DFT results

Q: What does BLYP give for a neutral Al antisite on the Ga site (site 1 of 2) in ordered In0.5GaAl0.5O3 (R3) (40-atom supercell, elemental reference states) (remark: doubtful: it includes the strain energy of another functional's geometry)?
A: The formation energy is -3.79 eV.

Task: estimate the PBE result for a (11-20)-oriented surface of C2 Sc1 V1 (R-3m) (d_slab = 6.1 Å).
Answer: mean distance to the nearest neighbour 1.985 Å, distance between the film's outermost nuclei 4.771 Å and shortest distance between two atoms 1.888 Å

Task: estimate the LDA result for Ru-site Ir in rutile ruthenia (1 in every 8 substituted) (remark: doubtful: it includes the strain energy of another functional's geometry).
Answer: substitution energy 0.60 eV

Q: What does SCAN give for W substituting for Ta in HfTaC2 (R-3m) (25% W)?
A: The density of states within about 0.4 eV of the Fermi level is 0.274 states/eV per atom.

Q: What does PBE give for the (110) surface of β-Y2Si2O7 (C2/m) (10.8 Å film)?
A: The mean distance to the nearest neighbour is 1.749 Å, the distance between the film's outermost nuclei is 9.704 Å and the shortest distance between two atoms is 1.629 Å.

Q: What does r2SCAN give for indium monoantimonide-I (remark: doubtful: so small a gap may close between the k-points)?
A: The calculated band gap is 0.02 eV.
Experimentally, it has a band gap of 0.23 eV (zinc blende, literature experimental data extrapolated to 0 K).

Task: estimate the PBE result for a (111) film of La2MnGa6 (about 10 Å thick (on the ordered crystal's own axes)).
Answer: work function 3.85 eV

Q: What does HSE06@PBE give for a (010)-oriented surface of As2 Ga3 P1 (Imm2) (d_slab = 11.8 Å)?
A: The ionization potential is 5.37 eV.

Q: What does PBE+D3(BJ) give for an isolated sheet of Pt1 S1 Se5 Sn2 (Cm) (2-layer stack) (remark: doubtful)?
A: The electron affinity is 4.58 eV.

Task: estimate the PBEsol result for a (100)-oriented surface of cristobalite-type boron arsenate (d_slab = 9.0 Å).
Answer: mean distance to the nearest neighbour 1.511 Å, distance between the film's outermost nuclei 8.207 Å and shortest distance between two atoms 1.437 Å

Task: estimate the rSCAN result for an isolated sheet of S1 Se1 V1 (remark: doubtful).
Answer: magnetic moment 0.34 μB/atom

Q: What does WC give for a (010)-oriented surface of ordered Mg0.25Cd0.25Zn0.5O (Amm2) (d_slab = 7.9 Å) (remark: doubtful: it includes the strain energy of another functional's geometry)?
A: The surface energy is 2.63 J/m2.

Q: What does r2SCAN give for ScGaIn2O6 (R3)?
A: The formation energy is -2.37 eV/atom.

Q: What does PBEsol give for a (110)-oriented surface of Co1 Ti1 (Pm-3m) (d_slab = 16.6 Å) (remark: doubtful)?
A: The density of states within about 0.2 eV of the Fermi level is 0.950 states/eV per atom.

Task: estimate the PBEsol result for a (11-20)-oriented surface of ordered InP0.5Sb0.5 (P3m1) (d_slab = 6.6 Å).
Answer: surface energy 0.44 J/m2

Q: What does PBE give for ordered Mg0.5Zn0.5F2 (Cmmm)?
A: The calculated widest gap near the Fermi level is 5.089 eV and the calculated gap between filled and empty levels is 5.089 eV.